Computed values

r²SCAN+rVV10 run on AuCl3 (gold chloride) in P2_1/c, no. 14 finished: formation enthalpy = -0.5 eV per atom [expt.: formation enthalpy -27 kcal/mol, or -0.293 eV/atom]
PET-MAD (a learned potential that was trained on r²SCAN), at its own relaxed structure and not DFT's run on MnP-type PtGe in Pnma finished: average volume per atom = 16 Å3/atom [expt.: volume 16.08 Å³/atom (diffraction)]
r²SCAN+rVV10 run on corundum-type Co4Nb2O9 finished: Co spin moment = 2.52 μ_B [expt.: ordered moment 3 μB (for Co, approximate, neutron diffraction)]
r²SCAN+D4 run on orthorhombic GeSe finished: average volume per atom = 24 Å3/atom [expt.: volume 22.57 Å³/atom (diffraction)]